| formula | symmetry | system | theory | result | experiment |
|---|---|---|---|---|---|
| KBBF (Be2KBO3F2) | - | - | GW (G0W0 from PBE) | theoretical minimum direct band gap 9.029 eV | optical gap = 9.7 eV (7 K, lowest) |
| ScInO3 | C2/m, #12 | on the lattice of InGaO3 | PBE | mean nearest-neighbour distance 2.024 Å; mean distance between the scandium site and the 6 closest atoms 2.122 Å | - |